{"formula": "PtPdGe2", "sg": "Pmc21, no. 26", "xc": "DFT (PBE)", "density of states within about 0.2 eV of the Fermi level [states/eV per atom]": 0.278}
{"formula": "LiLaZrTiO6", "sg": "P2/m, no. 10", "xc": "DFT (PBE)", "lowest optical phonon at the zone centre (negative if imaginary) [cm⁻¹]": -259.7}
{"formula": "ordered MgGe0.5Si0.5O3", "sg": "R3, no. 146", "xc": "RPBE", "remark": "doubtful: it includes the strain energy of another functional's geometry", "energy of formation [eV per atom]": -2.18}
{"formula": "CrO3", "sg": "Ama2, no. 40", "observed": "band gap = 2.0 eV", "xc": "r2SCAN+D3(BJ)", "remark": "doubtful", "calculated smallest direct gap [eV]": 2.066}
{"formula": "InAl2As3", "sg": "P3m1, no. 156", "case": "uniaxial strain ∥ [0001]: +2.4%", "xc": "PBE0", "calculated smallest direct gap [eV]": 2.081}
{"formula": "MnFeCo3Pt3", "sg": "P4mm, no. 99", "xc": "DFT (PBEsol)", "volume [Å³ per atom]": 12.6}
{"formula": "Fe3Co4", "sg": "R-3m, no. 166", "case": "uniaxial strain ∥ [11-20]: +0.8%", "xc": "DFT-LDA", "volume [Å³ per atom]": 9.6}
{"formula": "LiNiRhO4", "sg": "Imma, no. 74", "xc": "DFT (r2SCAN)", "net moment [μB per atom]": 0.28}
{"formula": "Cs2ZnBr4", "sg": "Pnma, no. 62", "case": "uniaxial strain ∥ [010]: +1.5%", "xc": "PET-MAD-S 1.6 (machine-learned potential)", "energy relative to the unstrained cell [meV/atom]": 0.492, "uniaxial stress, positive in tension [GPa]": 0.264}
{"formula": "Hf2GeO6", "sg": "P-3m1, no. 164", "case": "cell parameters taken from Hf2SnO6", "xc": "DFT (PBEsol)", "mean distance to the nearest neighbour [Å]": 2.156, "mean distance from the Ge site to its 8 nearest neighbours [Å]": 2.142}
{"formula": "NaBH8O7", "sg": "P-1", "case": "+1% biaxial strain in the (001) plane", "observed": "unstrained NaBH8O7 (P-1): volume = 8.69 Å³/atom (diffraction)", "xc": "MACE-MPA-0+D3(BJ) (machine-learned potential)", "volume [Å³ per atom]": 8.7}
{"formula": "MnFe2Pd", "sg": "P-6m2", "xc": "MACE-MPA-0 (machine-learned potential)", "volume [Å³ per atom]": 12.5}
{"formula": "In2GaP3", "sg": "Imm2, no. 44", "case": "[010]–[001] shear strain: +6.75%", "xc": "PBE0@PBE", "calculated smallest direct gap [eV]": 1.956}
{"formula": "In3AlP3As", "sg": "Aem2", "case": "+1% uniaxial strain along [010]", "xc": "HSE06@PBE", "calculated band gap [eV]": 1.67}
{"formula": "theta-Al2O3", "case": "-1.6% isotropic strain within the (001) plane", "xc": "SCAN", "hole mass (harmonic mean over directions) [m_e]": 3.810}
{"formula": "RuMo", "sg": "P4/mmm, no. 123", "xc": "DFT (PBE)", "density of states within about 0.2 eV of the Fermi level [states/eV per atom]": 1.107, "mean Fermi velocity [10⁵ m/s]": 5.772}
{"formula": "Pb2OSe", "sg": "P-4m2, no. 115", "case": "cell parameters taken from Pb2OS", "xc": "rVV10", "remark": "without LO-TO splitting", "top optical phonon [cm⁻¹]": 174}
{"formula": "ordered Si0.5Ge0.5", "sg": "Imm2, no. 44", "xc": "DFT (PBEsol)", "volume [Å³ per atom]": 21.3}
{"formula": "As2Se3", "sg": "C2/m, no. 12", "case": "+1% isotropic strain within the (100) plane", "observed": "unstrained As2Se3 (phase not stated): optical gap = 1.78 eV (single crystal, 298 K, photon energy where absorption coefficient is 100 cm-1)", "xc": "DFT (r2SCAN)", "calculated band gap [eV]": 0.60}
{"formula": "GeSi2", "sg": "P-3m1", "case": "+2.4% uniaxial strain along [1-100]", "xc": "Tersoff (force field)", "volume [Å³ per atom]": 21.1}
{"formula": "Li2CrO3", "sg": "Cc, no. 9", "xc": "HSEsol", "net moment [μB per atom]": 0.33}
{"formula": "Janus SnSSe", "sg": "P3m1", "observed": "SnSSe (alloy, P-3m1): band gap = 1.59 eV (nanostructure, diffuse reflectance)", "xc": "GW (G0W0@PBE)", "calculated band gap [eV]": 1.36}
{"formula": "ordered W0.5Mo0.5", "sg": "Cmmm, no. 65", "case": "[100]–[001] shear strain: +3%", "xc": "EAM (force field)", "energy relative to the unstrained cell [meV/atom]": 5.934, "shear stress [GPa]": 4.009}
{"formula": "MoGeSi", "sg": "I4mm, no. 107", "xc": "LAK", "density of states within about 0.2 eV of the Fermi level [states/eV per atom]": 0.069}